DFT results

According to PBE+D3(BJ), Bi2Te2S (R-3m) (+1.6% biaxial strain in the (0001) plane) has a calculated band gap of 0.00 eV. In the lab, unstrained Bi2Te2S (R-3m) shows a band gap of 0.22 eV (polycrystal, from the Seebeck coefficient against temperature).

At the Tersoff (force field) level, GeSi3 (P2/m, No. 10) (-1% uniaxial strain along [100]) shows a lowest ω_opt(Γ) (< 0 if imaginary) of 134.6 cm-1.

At the SevenNet-l3i5 (machine-learned potential) level, LiMgZnMn3O8 (R3m, No. 160) (-0.75% biaxial strain in the (0001) plane) shows a strain energy of 0.955 meV atom⁻¹ and an average of the two in-plane principal stresses (tension taken as positive) of -1.921 GPa.

According to DFT (PBE), Pb2CGe (Cm, No. 8) has a D(E) averaged from about 0.4 eV below to about 0.4 eV above EF of 0.357 states/eV per atom.

According to PET-MAD-S 1.6+D3(BJ) (machine-learned potential), ZrSn3S4Se4 (P3m1) has a G_VRH of 22.88 GPa, a VRH-averaged elastic modulus E of 57.30 GPa, an elastic constant C11 of 117.3 GPa, an elastic constant C12 of 36.22 GPa, an elastic constant C13 of 12.05 GPa and an elastic constant C33 of 42.58 GPa.

At the AM05 level, GaBO2S (Ima2, No. 46) (+1.2% shear strain between [010] and [001]) shows a me* of 0.36 mₑ.

At the HSE03 level, a sheet of WMoTe4 (-1.2% biaxial strain in its plane) shows a calculated lowest direct band-gap energy E_dir of 1.548 eV.

According to r2SCAN+D3(BJ), TlGaSeTe (P63mc, No. 186) has a heat of formation of -0.29 eV atom⁻¹.

At the DFT (PBEsol) level, Ti2Ta2Ru5Al intermetallic (Amm2, No. 38) (+2% uniaxial strain along [001], other dimensions held) shows a calculated band gap of 0.00 eV.

At the MACE-MPA-0 (machine-learned potential) level, the lanthanum lithium gold oxide La3LiAu2O6 (C2/m, No. 12) shows a heat of formation of -2.54 eV atom⁻¹.

According to DFT (PBEsol), wakefieldite (YVO4) (+1.5% uniaxial strain along [110]) has an a of 7.121 angstrom, a unit-cell parameter c of 6.240 angstrom, a ρ_calc of 4.280 g/cm³, an average nearest-neighbor distance of 1.807 angstrom, a minimum first-shell coordination distance d_min of V of 1.710 angstrom and a largest V–ligand distance in the first coordination shell of 1.710 angstrom. Measurements on unstrained YVO4 (I41/amd) find a density of 4.22 g/cm³ (298 K). Measurements on unstrained YVO4 (ZrSiO4 type, I41/amd) find a = 7.13 Å.

At the SCAN level, Hf3TiO8 (P2/m) shows a mean atomic volume of 11.8 A^3/atom.

According to MACE-MPA-0+D3(BJ) (machine-learned potential), the aluminum indium arsenide Al3InAs4 (P-43m, No. 215) (-1% uniaxial strain along [110]) has a strain energy of 0.634 meV atom⁻¹ and a tension-positive uniaxial stress of -0.849 GPa.

At the DFT (PBEsol) level, L10 NiFe (+3% uniaxial strain along [001], other dimensions held) shows a magnetic moment per atom of 1.60 μB/atom. As measured, unstrained Fe0.5Ni0.5 (alloy, Fm-3m) has a saturation moment per atom of 1.56 μB (single crystal, 300 K, disordered, volume magnetization).

According to r2SCAN+D3(BJ)-ATM, WMoS2Se2 (P-6m2, No. 187) (+1.5% uniaxial strain along [1-100], other dimensions held) has a me* of 0.40 mₑ.

According to GW (G0W0@PBE), CaF2 (Fm-3m) (-0.5% biaxial strain in the (111) plane) has a calculated lowest direct band-gap energy E_dir of 11.27 eV. In experiments on unstrained CaF2 (fluorite, Fm-3m), the smallest direct gap is 11.7 eV (single crystal, Γ15-Γ1 interband transition, above exciton peak, reflection spectra).